Computed values

orthorhombic H1 In1 O1 [Pmn2_1, No. 31]
functional: rev-vdW-DF2
energy of exfoliation: 26.2 meV/Å²

tetragonal F3 Li1 Ra1 [P4/nmm, No. 129]
functional: r2SCAN0
computed VBM–CBM gap: 9.87 eV

tetragonal dicesium cadmium tetrabromide (Cs2CdBr4) [I4/mmm, No. 139]
functional: DFT (r2SCAN)
volume: 39.4 Å^3/atom
experimental value: Cs2CdBr4 (Pnma): volume = 40.60 Å³/atom (diffraction)

orthorhombic Al2 Be1 C2 [Pnma, No. 62]
functional: DFT (r2SCAN)
volume: 10.0 Å^3/atom

orthorhombic cobalt diphosphide (CoP2) [Pnnm, No. 58], spin-restricted
functional: DFT-PBE
bulk modulus B_0: 163 GPa

orthorhombic Ba1 P2 [C222_1, No. 20]
functional: hybrid DFT (HSE06)
computed VBM–CBM gap: 0.87 eV

orthorhombic Ag1 Br1 Hg1 S1 [Pmma, No. 51]
functional: HSE06+D3
net magnetization: 0.00 Bohr magnetons per atom

ZnFe3O4 [P42/mmc]
functional: r2SCAN+U
net magnetization: 0.00 Bohr magnetons per atom

rhombohedral Pd2 Sb1 Sn3 [R3m, No. 160]
functional: DFT (r2SCAN)
G: 14 GPa
Young's modulus: 39 GPa

orthorhombic Cl2 Te1 Zn2 [P2_12_12_1, No. 19]
functional: r2SCAN+D4
density: 4.25 g/cm³
decomposition energy ΔE_d (compound minus competing phases): 26 meV/atom

rhombohedral B1 Br1 Ni2 O6 [R3, No. 146]
functional: r2SCAN+U
net magnetization: 0.00 Bohr magnetons per atom

orthorhombic Al1 Cu1 Hf1 [Cmcm, No. 63]
functional: DFT (r2SCAN)
maximum local moment m_max: 0.38 μB
magnetisation μ_0M: 0.00 T
absolute spin polarisation at the Fermi level: 0.0 %
magnetic energy difference ΔE = E_other − E_FM (lowest-energy other order): -3 meV per magnetic atom

tetragonal P2 Sr1 Zn2 [I4/mmm, No. 139]
functional: DFT (r2SCAN)
computed VBM–CBM gap: 0.52 eV
experimental value: P2 Sr1 Zn2 (P-3m1): band gap = 1.7 eV (powder, diffuse reflectance)

Mo9H11 [R-3m]
functional: DFT (r2SCAN)
G: 146 GPa
Young's modulus: 368 GPa

monoclinic In4 Mn2 O9 [Cm, No. 8]
functional: r2SCAN+U
net magnetization: 0.00 Bohr magnetons per atom

tetragonal Li4 O5 Te1 [I4/m, No. 87]
functional: DFT (r2SCAN)
G: 56.4 GPa
Young's modulus: 133 GPa